Formula  Symmetry  Case  Functional  Remark  Calculated E_gap [eV]  experimental value
AsNO  Cc  -  rVV10  -  1.94  -
rhombohedral germanium monotelluride  -  +3% axial strain along [11-20] at fixed cross-section  WC  -  0.31  unstrained GeTe (distorted rock salt, R3m): band gap 0.6 eV
Mg2SeTe  P3m1  -1.5% biaxial (0001) strain at constant perpendicular cell length  DFT-HSE06  -  2.65  -
Na2CdCl4  Cmmm  -  DFT-HSE06  -  5.35  -
strontium tin oxide  C2/m  -  DFT-PBEsol  -  2.25  SrSnO3 (orthorhombic, Pnma): optical gap 3.88 eV (powder, UV-Vis reflectance)
dibarium stannate  Fddd  -  DFT-r2SCAN  -  3.24  -
selenium(IV) oxide  P4_12_12  -  DFT-HSE06  -  3.72  -
Cu2ZnSiS2Se2  Fmm2  -  M06-HF  -  7.53  -
Ag2ScGaSSe3  P1  -  DFT (LDA)  -  1.32  -
BaMg2O3  Immm  -  SG4  -  3.11  -
ScZn3InO6  R3m  at 8 GPa  HSE12s+SOC  -  3.62  -
ZrOHI  R-3m  -  rVV10  -  1.96  -
K2NiF2Br2  C2/m  -  DFT-HSE06  doubtful: two programs disagree under PBEsol  4.06  -
Pb5SnS2Te4  Pm  biaxial ε_∥ = -2.4%, (100) plane  r²SCAN+rVV10  -  0.41  -
In4PAsSb2  Pmm2  +1% biaxial strain in the (001) plane  DFT-PBEsol  -  0.00  -
Sr5SSe4  I4/mmm  -  DFT-HSE06  -  3.12  -
Pd2AuIn4  C2/m  +4.5% shear strain between [010] and [001]  HISS  -  0.00  -
Hg3As2BrCl  P1  -  r²SCAN+D3(BJ)  -  1.04  -
MgCd2HgS4  Pm  +1.2% uniaxial strain along [001]  DFT (LDA)  -  0.87  -
ZrRuFeGe  F-43m  -  DFT-HSE06  -  1.40  -
Hf3PtSe8  P-3m1  -1.6% biaxial strain in the (0001) plane  HSE06+D3(BJ)  -  0.32  -
CsRbAu2O4  Amm2  -  mBJ  -  2.82  -
ScInPbCl6  P312  at the lattice parameters of ScInPbBr6  r²SCANh  -  4.55  -
W2IrCo  I4/mmm  -  HSE12s  -  0.00  -
Ba3Sc4O9  R-3  -  evGW@r²SCAN  -  5.85  -
SiGe  P-6m2  -  evGW0@PBEsol  -  0.90  Si0.5Ge0.5 (alloy, amorphous): optical gap 1.43 eV (film, hydrogenated a-Si,Ge:H, about 50 at.% Ge, magnetron sputtered, Tauc plot)
Na3InP2  Ibam  -  DSH  -  1.79  Na3InP2 (P21/c): band gap 1.37 eV (powder, UV-Vis reflectance)
Cu4Zn2Sn2Se7S  P1  -  r²SCAN0  -  1.77  -
MgGaAlSeS2Te  P1  -  DFT-HSE06  -  2.96  -
ScTlTe3  Cmc2_1  -  rVV10  -  0.00  -
In4SbP3  Cm  -  DFT-r2SCAN  doubtful: the gap is so narrow that the bands may be crossed or inverted  0.14  -
InGa2P3  P3m1  biaxial ε_∥ = +1.6%, (0001) plane  DFT-HSE06  -  1.74  -